Computed values

We ran PBEsol on the (0 0 1) face of tetragonal tungsten silicide (film thickness 3.9 Å) and found that its density of states within about 0.2 eV of the Fermi level is 1.150 states/eV per atom.
When the (11-20) face of AuCoMg4Li2 (R-3m, No. 166) (film thickness 6.8 Å) is calculated with PBEsol, the work function is 3.81 eV.
When Al substituting for Cd in ZnCdGeSiO6 (R3) (1 in 4) is calculated with PBEsol, the substitution energy is -1.77 eV.
When Bi2SSe2 (R-3m, No. 166) is calculated with LDA, the volume is 26.3 Å³/atom.
We ran PBEsol on the (0 1 0) face of Bi3Ba2 (Immm, No. 71) (film thickness 7.8 Å) and found that its density of states within about 0.2 eV of the Fermi level is 1.016 states/eV per atom.
When an ultrathin sheet of beta-indium(II) selenide (P6_3/mmc, No. 194) (1-layer slab) is calculated with r2SCANh+D4, the computed band gap is 2.64 eV. When InSe (P63/mmc) is measured, the band gap is 1.34 eV (as the energy of the lowest free exciton, at 17 K, by optical absorption, on a single crystal).
When substitutional silicon on the phosphorus site (SiP) (next to 1 Al and 3 In) in ordered In0.75Al0.25P0.75As0.25 (P3m1, No. 156) (16.7% Si substitution) is calculated with LDA (remark: doubtful), the net spin moment of the cell is 0.098 μB and the largest spin moment on one atom is 0.031 μB.
When ordered IrPdGe0.5Si0.5 (P3m1, No. 156) is calculated with PBE, the lattice constant a is 4.120 Å, the lattice constant c is 6.202 Å, the density is 12.72 g/cm³, the mean distance to the nearest neighbour is 2.486 Å and the shortest distance between two atoms is 2.447 Å.
We ran PBEsol on the (1 0 0) face of high-temperature Ir2LaSi2 (film thickness 6.3 Å) and found that its work function is 3.98 eV.
We ran PBEsol on a (010) thin film of NiPdSi2 (≈12-Å-thick layer with the outermost Pd substituted by Ru, indices in the ordered crystal's lattice basis) and found that its density of states within about 0.2 eV of the Fermi level is 0.388 states/eV per atom.
When a neutral Al vacancy (site 1 of 2) in Ga2AlAs3 (P1) (24-atom cell, from the pure elements) is calculated with LDA (remark: doubtful), the formation energy is 3.62 eV.
When substitutional zinc on the copper site (ZnCu) in CuAuCs2O2 (C2/m, No. 12) (1 in every 6 substituted) is calculated with PBEsol (remark: doubtful: the moment doesn't fit the electron count, so bands are partly filled on this k-mesh), the computed widest gap near the Fermi level is 0.864 eV and the computed gap between filled and empty levels is 0.000 eV.